First-principles data

- Fe6CoSi in #123, (110) plane strained biaxially by +1%: PBEsol density of states within about 0.2 eV of the Fermi energy 0.746 states/eV per atom, spin polarization near EF -13.08 %, maximum atom-resolved spin moment 2.384 Bohr magnetons, energy difference ΔE with respect to the unstrained lattice 1.569 meV atom⁻¹, mean in-plane stress σ∥ (positive = tensile) 2.175 GPa
- Sr2TaNO3 in #71, (001) plane strained biaxially by -1.5%: HSE06 calculated band-gap energy 1.77 eV
- Mn2O3 in #148, (0001) plane strained biaxially by -3%: HSE06 maximum atom-resolved spin moment 4.671 Bohr magnetons [experiment: unstrained Mn2O3 (Pbca): ordered moment = 3.5 μB (for Mn, 2 K, neutron powder diffraction)]
- K2SnBrI3 in I4mm: r²SCAN hole effective mass mh* harmonically averaged over directions 0.136 m₀
- V2Se5 in #59: HSE06+D3(BJ) formation energy -0.26 eV/atom
- ordered GeSe0.5Te0.5 in #31: vdW-DF3-opt1 calculated lowest direct bandgap 0.443 eV
- C6H14AgN4O12 in P-1: r2SCAN+D3(BJ) a-axis lattice constant 5.224 angstrom, unit-cell edge length b 6.759 angstrom, length of lattice vector c 10.30 angstrom, calculated density 2.189 g/cm³, mean nearest-neighbour distance 1.119 angstrom, minimum first-shell distance around Ag 2.158 angstrom
- MnCuS2 in #166: MVS net magnetic moment μ 0.91 μB per atom
- high quartz (SiO2): G0W0+BSE binding energy Eb of the lowest-energy direct exciton 1.157 eV, n at 589 nm including e–h interaction 1.524 [experiment: refractive index = 1.54 (high (β) quartz, at 589 nm, mean over directions, high-temperature form); SiO2 (α-quartz, P3121): exciton binding energy = 0.6 eV (single crystal, approximate, absorption edge minus first exciton peak)]
- Sr2HfSnS6 in #99: HSE06 calculated band-gap energy 0.00 eV
- Si2C3 in #12: mBJ strong-absorption onset (α = 10 μm⁻¹) 3.172 eV, reflectance at 589 nm 25.48 %, RI at 589 nm 3.039, extinction coefficient at 589 nm 0.000, RI at 193 nm 3.276, extinction coefficient at 193 nm 1.663
- Sr3Ca3Zn2 in Pmma: BEEF-vdW calculated band-gap energy 0.00 eV
- In4NPAs2 in P3m1: LDA density of states within about 0.2 eV of the Fermi energy 0.099 states/eV per atom
- Co2Ni2AgAl5 in #10, under an applied pressure of 6 GPa: r²SCAN a-axis lattice constant 6.460 angstrom, unit-cell edge length b 2.787 angstrom, length of lattice vector c 6.650 angstrom, calculated density 6.634 g/cm³, mean nearest-neighbour distance 2.451 angstrom, minimum first-shell distance around Al 2.407 angstrom
- Ta2Ni2GeSi in Pmc21: vdW-DF2 calculated band-gap energy 0.00 eV
- Sc3CoAg2 in #65, (001) plane strained biaxially by -1.2%: r²SCAN density of states within about 0.4 eV of the Fermi energy 0.715 states/eV per atom, energy difference ΔE with respect to the unstrained lattice 2.135 meV atom⁻¹, mean in-plane stress σ∥ (positive = tensile) -1.274 GPa